[SCAN] GeTaVS₆, freestanding sheet, uniaxial strain εyy = +6%, y in-plane and ⊥ shortest lattice vector: electron affinity = 5.55 eV
[LDA] lead mercury sulfide PbHgS₂ in R3̄m: lattice constant a = 4.000 Å, lattice constant c = 19.16 Å, density = 8.851 g/cm³, mean distance to the nearest neighbour = 2.770 Å, shortest distance from Pb to its first shell of neighbours = 2.892 Å, longest distance from Pb to its first shell of neighbours = 2.892 Å
[GGA-PBE] CoNi3Si4 in Pm: lattice constant a = 5.226 Å, lattice constant b = 3.233 Å, lattice constant c = 5.728 Å, density = 5.961 g/cm³, mean distance to the nearest neighbour = 2.280 Å, β of the conventional cell = 90.17 °
[GGA-PBE] 2H-copper indium oxide: volume = 14.1 Å³ per atom [experiment: CuInO2 (R-3m): volume 13.60 Å³/atom (diffraction)]
[GGA-PBE] Ba2CaWO6 in I4/m: lattice constant a = 5.970 Å, lattice constant c = 8.529 Å, density = 6.496 g/cm³, mean distance to the nearest neighbour = 2.154 Å [experiment: a = 5.93, c = 8.397 Å (diffraction)]
[rVV10] GaBNSb in R3m: calculated band gap = 0.00 eV
[MACE-MPA-0 (machine-learned potential)] AuAg7 in Pmm2: shear modulus (Hill average) = 27.54 GPa, Young's modulus (Hill average) = 74.49 GPa
[r²SCAN] rhombohedral barium titanate in R3m, +1% strain applied along the [0001] axis: calculated smallest direct gap = 3.635 eV [experiment: unstrained BaTiO3 (P4mm): smallest direct gap 3.05 eV (298 K, optical absorption)]
[LAK] MgSnO3 in Pm-3m: shear modulus (Hill average) = 78.28 GPa, Young's modulus (Hill average) = 204.3 GPa, elastic constant C11 = 321.2 GPa, elastic constant C12 = 101.1 GPa, elastic constant C44 = 62.15 GPa
[GGA-PBE] indium aluminum oxide InAlO₃ in P6₃/mmc: calculated band gap = 2.38 eV
[PBEsol+D3] KClF₂ in R3̄m: energy of formation = -1.80 eV per atom
[r2SCAN+D3(BJ)] CdZnCl₂Br₂ in Cm, ε_biax = +3% in the (100) plane, all other strains zero: energy relative to the unstrained cell = 10.77 meV/atom, mean in-plane stress, positive in tension = 2.411 GPa
[LDA] barium zinc nitride Ba₂ZnN₂ in I4/mmm, -1% equibiaxial strain in (100): lowest optical phonon at the zone centre (negative if imaginary) = 65.82 cm⁻¹
[MACE-MPA-0 (machine-learned potential)] rock-salt rubidium chloride: volume = 37.0 Å³ per atom [experiment: volume 35.63 Å³/atom (diffraction)]
[EAM (force field)] Zr-Pd compound ZrPd₅ in F4̄3m: bulk modulus = 185 GPa
[r²SCAN] titanium chromium oxide TiCrO₄ in Pmn2₁, shear strain of +0.75% between the [010] and [001] directions: density of states within about 0.4 eV of the Fermi level = 0.158 states/eV per atom, spin polarisation near the Fermi level = 100 %, largest spin moment on one atom = 1.756 μB